crystal	symmetry	measured	functional	calculated energy band gap [eV]
intermetallic Fe3Ir	P2/m	-	r²SCAN	0.00
MgZn3S4 (magnesium zinc sulfide)	Pm	Zn0.75Mg0.25S (alloy, P63mc): band gap = 3.95 eV (film, 300 K, optical transmission)	HSE	3.58
intermetallic Na2AgBi	Cmcm	-	HSE	0.82
intermetallic La2Ru2GaSn	Cm	-	r²SCAN	0.00
chromic sulfide	P21/m	Cr2S3 (phase not stated): band gap = 0.9 eV	HSE	1.65
Au1 Bi1 C2 Y4	P-6m2	-	HSE	0.00
Hf1 S1 Te1	Aem2	-	HSE	0.33
γ-copper monoiodide	F-43m	band gap = 3.1 eV (approximate value)	r2SCAN+rVV10	1.68
Sc2CoAl3	P63/mmc	-	r²SCAN	0.00
Ga2 S2 Se2 Sr1	Cccm	-	r2SCAN+rVV10	2.57
Sc2ZrN2 (scandium zirconium nitride)	R-3m	-	r²SCAN	0.00
LaPdPt4	P-6m2	-	r²SCAN	0.00